rock-salt ZnO, +0.5% isotropic strain within the (001) plane; HSE06; calculated band gap 2.66 eV [expt.: unstrained ZnO (hexagonal): band gap = 3.3 eV (298 K, direct, approximate)]
ordered Sc$_{0.4}$In$_{0.4}$Al$_{0.2}$N in R3m, rhombohedral; LAK; calculated band gap 1.68 eV
Cu$_2$ZnSnSSe$_3$ in Cm, monoclinic, +3% biaxial (001) strain at constant perpendicular cell length; HSE06; calculated band gap 0.56 eV [expt.: Cu2ZnSn(S0.25Se0.75)4 (alloy, kesterite, I-4): optical gap = 1.1 eV (film, solar cell absorber, S/(S+Se) ratio by EDS, external quantum efficiency)]
ordered WS$_{1.5}$Se$_{0.5}$, sheet, uniaxial ε = -1.5% along the shortest lattice translation; PBE; calculated band gap 1.88 eV
GaAl$_2$N$_3$ in Cm, monoclinic; B3LYP; calculated band gap 4.98 eV [expt.: GaAl2N3 (alloy, P63mc): band gap = 4.87 eV (film, optical transmittance and reflectance)]
AuI in P4$_2$/ncm, tetragonal; HSE06@PBE; calculated band gap 2.13 eV
Ga$_5$BP$_6$ in Cm, monoclinic; LDA; calculated band gap 1.05 eV
Mo2WTiSe6Te2 in Cm; PBE+D3(BJ); calculated band gap 0.00 eV
Ba$_4$Nb$_2$O$_9$ in P$\bar{3}$m1, trigonal; r²SCAN; calculated band gap 3.47 eV
α-Ge; LDA; calculated band gap 0.00 eV
ordered Sn$_{0.25}$Si$_{0.75}$O$_2$ in P2/m, monoclinic, -0.75% axial strain in the [001] direction; HSE06@PBE; calculated band gap 5.04 eV
YGa3N4 in Cmmm; PBE; calculated band gap 0.00 eV